DFT results

formula	space group	case	theory	result	lab value
rhombohedral MoFeMn₂O₆	R3	-	DFT-r2SCAN	density 5.51 g/cc; energy above the convex hull of competing phases 80 meV/atom; cohesive energy of the solid 5.30 eV per atom; electronic DOS g(EF) 0.32 per eV per atom	-
MgAgAs-type SnAuLu	-	-	DFT-PBE	volume 25 Å³ per atom	volume 23.58 Å³/atom (diffraction)
Ag2BaSnSe4	I222	-	r2SCAN+rVV10	density 5.89 g/cc; energy above the convex hull of competing phases -26 meV/atom; cohesive energy of the solid 3.72 eV per atom	density 5.88 g/cm³ (orthorhombic, X-ray density)
tetragonal V₂ThCdO₈	I4̄m2	-	r2SCAN+rVV10	shear modulus μ 37 GPa; Young's modulus 103 GPa	-
cubic NiTiAs	F4̄3m	-	DFT-r2SCAN	E_form -0.7 eV per atom	-
cubic TlLa₃ (100)	Pm3̄m	-	DFT-r2SCAN	specific surface energy 0.8 J/m^2	-
ilmenite-type MnNaCl₃	-	-	DFT-r2SCAN	density 2.64 g/cc; energy above the convex hull of competing phases 4 meV/atom; cohesive energy of the solid 3.45 eV per atom	density 2.62 g/cm³ (ilmenite type, 293 K, immersion in toluene)
tetragonal Ti₂MnO₄	I4₁/a	double counting: following, kelvin: 600	PBEsol+DMFT at 600 K, paramagnetic	PM-phase electronic gap within DMFT 0.0 eV; DMFT long-time local moment along one axis in the paramagnetic state, maximum over sites 4.8 μ_B	-